Calculated properties

La2VRh3As4 in P-4m2 by r2SCAN meta-GGA → magnitude of CQ(V) 0.616 MHz, V NQR frequency ν_NQR (highest line) 0.132 MHz
Mg2NiIn2 in I41/amd by r2SCAN meta-GGA → zz component of the Mg electric-field-gradient tensor in its principal axis system 1.03 ×10²¹ V/m², quadrupole asymmetry parameter for magnesium 0.89, magnitude of CQ(Mg) 4.97 MHz, Mg NQR frequency ν_NQR (highest line) 1.34 MHz, zz component of the Ni electric-field-gradient tensor in its principal axis system 1.19 ×10²¹ V/m², quadrupole asymmetry parameter for nickel 0.00
Ir5In7 in I4mm by r2SCAN meta-GGA → unscreened intraband plasma energy 3.01 eV, minimum principal-axis bare plasma energy ħω_p,min 1.84 eV, ħω of the lowest plasmon 12.82 eV, −Re(ε)/Im(ε) at a wavelength of 633 nm 0.23, opaque-surface solar absorptance α_sol 42 %, T_vis of a 10 nm film 28 %
La3CoAl2O9 in P-3m1 by r2SCAN+U → calculated bandgap energy 3.02 eV
La2Pd3PtIn2 in P3m1 by r2SCAN meta-GGA → nearest-neighbour Pd–In distance 2.77 Å, nearest-neighbour Pt–In distance 2.78 Å, nearest-neighbour La–Pd distance 3.05 Å
BaCd2P2 in P-3m1 by HSE06 hybrid DFT → calculated minimum vertical gap between the valence and conduction bands 1.54 eV, calculated band gap with SOC 1.52 eV [expt.: band gap = 1.46 eV (powder, photoluminescence), band gap = 1.51 eV (extrapolated with Varshni's formula, for 0 K, by photoluminescence)]
Li2PbGeSe2S2 in C2 by r2SCAN meta-GGA → Se 4p PDOS per atom integrated over occupied states 4.7, band center ε_4p − E_VBM of occupied Se states -1.77 eV, S 3p PDOS per atom integrated over occupied states 4.8, band center ε_3p − E_VBM of occupied S states -2.24 eV
BaLa2CuS4 in Cmcm by r2SCAN+rVV10 → density of electronic states at εF 0.25 per eV per atom
ZnInSnSe4 in Imma by r2SCAN+rVV10 → magnitude of CQ(In) 31.0 MHz, In NQR frequency ν_NQR (highest line) 5.11 MHz, zz component of the Sn electric-field-gradient tensor in its principal axis system 0.95 ×10²¹ V/m², quadrupole asymmetry parameter for tin 0.44
KGePo3 in P-1 by r2SCAN+rVV10 → zz component of the K electric-field-gradient tensor in its principal axis system 0.87 ×10²¹ V/m², quadrupole asymmetry parameter for potassium 0.50, magnitude of CQ(K) 1.27 MHz, K NQR frequency ν_NQR (highest line) 0.661 MHz, zz component of the Ge electric-field-gradient tensor in its principal axis system -5.27 ×10²¹ V/m², quadrupole asymmetry parameter for germanium 0.59
Na4ThS4 in C2/m by HSE06 hybrid DFT → calculated minimum vertical gap between the valence and conduction bands 3.48 eV, calculated band gap with SOC 3.47 eV, calculated minimum direct band gap with spin-orbit coupling 3.47 eV
Cs3Cu5O4 in P21/c by r2SCAN meta-GGA → nearest-neighbour Cu–O distance 1.80 Å, nearest-neighbour Cs–O distance 2.95 Å
NdCoSi3 in I4mm by r2SCAN meta-GGA → average volume per atom 16.2 Å³/atom
Ni2CuGe4 in R-3m by r2SCAN meta-GGA → real permittivity ε′ at 633 nm -4.8, imaginary part of the dielectric function at 633 nm 19
Ba4ZnIn in P4/mmm by r2SCAN+rVV10 → Im ε_inter at ħω = 3 eV 5.1, Im ε_inter at ħω = 5 eV 2.8
NiRuZnGe in Pmmm by r2SCAN meta-GGA → mean atoms-in-molecules (AIM) charge on Ni -0.15 e, mean atoms-in-molecules (AIM) charge on Ru -0.48 e, mean atoms-in-molecules (AIM) charge on Zn 0.43 e, mean atoms-in-molecules (AIM) charge on Ge 0.20 e